Calculated properties

When BiZnAsBr$_2$ (space group Pm, monoclinic) is calculated with r²SCAN+D4, the computed band gap is 1.0 eV. We ran a learned potential, Reuss's bound at 300 K, on a structure that the potential relaxed and DFT didn't on Co3Ge7 (space group Im-3m) and found that its K$_R$ (300 K, MLIP) is 122.1 GPa. We ran r2SCAN on Ce$_2$GeO$_2$ (space group I4/mmm, tetragonal) and found that its average volume per atom is 19 Å^3/atom. When PbSnI$_4$ (space group P2$_1$/m, monoclinic) (temperature: 300, doping: 20) is calculated with r2SCAN, the transport effective mass of electrons for n = 10²⁰ cm⁻³ at 300 K is 0.29 m_e, the Fermi surface complexity factor at 300 K for an electron concentration of 10²⁰ cm⁻³ is 18.2, the n-type PF_max (300 K, τ = 10 fs) is 39.5 μW/(cm K²), the n-type PF_max (best axis, 300 K, τ = 10 fs) is 117.4 μW/(cm K²), the best-to-worst-axis S²σ ratio at 300 K, at the electron concentration that maximises the best-axis S²σ is 1000 and the p-type conductivity mass at 300 K and a doping level of 10²⁰ cm⁻³ is 0.49 m_e. We ran r²SCAN with spin-orbit coupling on NaLaHgI$_6$ (space group P3, trigonal) and found that its r2SCAN VBM valley splitting is 0.000 meV. We ran a calculation of effective masses (r²SCAN on HSE06's structure, without spin-orbit coupling) on CuInSi$_2$As$_4$ (space group I$\bar{4}$, tetragonal) and found that its smallest principal effective mass of holes is 0.30 m_e, its effective hole mass m$_h$* along the direction of largest mass is 0.49 m_e, its VB1–VB2 splitting at the VBM is 0.16 eV, its closest approach in energy of the next band to the lowest conduction band in the vicinity of the CBM is 0.21 eV, its minimum energy spacing between the highest and second-highest valence bands near the band edge is 0.09 eV and its r2SCAN mean effective mass m* of the heavier carrier type is 0.41 m_e. We ran HSE06 on Cs$_2$PbI$_6$ (space group Fm$\bar{3}$m, cubic) and found that its computed band gap is 0.0 eV. When PdGa5 (space group I4/mcm) is calculated with r²SCAN+rVV10, the plasma frequency maximized over polarization directions is 6.95 eV and the plasma frequency anisotropy (ω$_p$,max − ω$_p$,min) is 3.08 eV. We ran PBEsol on Zr$_3$Re$_2$In (space group P4/mmm, tetragonal) and found that its phonon-limited resistivity along the most conductive direction at 300 K is 21.68 μΩ cm, its ρ$_{max}$/ρ$_{min}$ over crystal directions is 2.51, its electron-phonon resistivity at 77 K in the Ziman approximation is 4.33 μΩ cm, its phonon-limited (1/ρ)(dρ/dT) at T = 300 K is 0.36 % per K, its electron momentum relaxation time at 300 K (Drude model) is 10.4 fs and its plasma frequency (PBEsol) is 4.17 eV. We ran Boltzmann equation in r²SCAN on ZnGa$_2$TiN$_4$ (space group P2$_1$, monoclinic) and found that its directionally averaged lattice thermal conductivity κ$_L$ at 300 K from the r2SCAN phonon BTE is 42.99 W m-1 K-1, its anisotropy factor κ$_{lat}$(max)/κ$_{lat}$(min) at T = 300 K from the BTE with the r2SCAN meta-GGA is 1.42, its smallest principal value of the lattice thermal conductivity tensor at 300 K calculated with the r²SCAN functional is 34.20 W m-1 K-1 and its mean fractional phonon linewidth at T = 300 K from r²SCAN Boltzmann transport calculations is 0.7 %. When LiYRuH$_6$ (space group F$\bar{4}$3m, cubic) is calculated with DD-r²SCANH with spin-orbit coupling, the excess of the smallest direct bandgap over the fundamental bandgap at the DD-r2SCANH level is 0.07 eV. We ran r2SCAN on Lu$_3$Y$_2$Ge$_3$ (space group Cmcm, orthorhombic) and found that its average volume per atom is 24 Å^3/atom. We ran r2SCAN on cubic Na3SbSe4 (space group I-43m) and found that its average volume per atom is 26 Å^3/atom. Measurements on Na3SbSe4 (I-43m) find a volume of 26.38 Å³/atom (diffraction). We ran an optimally tuned hybrid (PBE-based, with a spin-orbit correction) on CsHgCl$_3$ (space group P4/mbm, tetragonal) and found that its computed optimally tuned hybrid-functional separation between the lowest direct gap and the fundamental gap is 0.88 eV. We ran r²SCAN+rVV10 on CuAuBr4 (space group I-4) and found that its magnetic moment is 0.0 Bohr magnetons per atom. When Zr$_{11}$Ga$_5$ (space group Amm2, orthorhombic) is calculated with r2SCAN, the ρ$_{calc}$ is 6.78 g/cm³, the signed distance to the hull of all other phases (positive above) is 67 meV per atom, the atomisation energy per atom is 5.23 eV/atom and the Fermi-level density of states is 0.89 per eV per atom. We ran HSE06 on LaP$_3$O$_9$ (lanthanum metaphosphate) (space group C2/c, monoclinic) and found that its computed band gap is 7.6 eV. We ran r²SCAN+rVV10 on BaHgTe2 (space group I41/amd) and found that its average volume per atom is 37 Å^3/atom. We ran DD-r²SCANH with spin-orbit coupling on PbI$_2$ (lead iodide) (space group P4$_2$/nmc, tetragonal) and found that its excess of the smallest direct bandgap over the fundamental bandgap at the DD-r2SCANH level is 0.31 eV. When HfOF2 (space group R-3m) is calculated with r²SCAN, of the electrons alone, at long wavelengths, the RI is 1.593 and the birefringence is 0.028. We ran optB86b-vdW on MgAl$_2$As$_2$Se$_4$ (space group P$\bar{3}$m1, trigonal) and found that its average volume per atom is 25 Å^3/atom. We ran r2SCAN on Ti3Pd8In5 (space group Pm-3m) and found that its formation energy from the elements is -0.6 eV/atom. When RaZrO$_3$ (space group Pm$\bar{3}$m, cubic) is calculated with r2SCAN, the magnetic moment is 0.0 Bohr magnetons per atom. We ran r²SCAN, of the electrons alone, at long wavelengths on ZnTe (zinc telluride) (space group P6$_4$22, hexagonal) and found that its birefringence is 0.383 and its RI is 3.296. Experimentally, ZnTe (cubic, F-43m) has a refractive index of 2.99 (at 633 nm).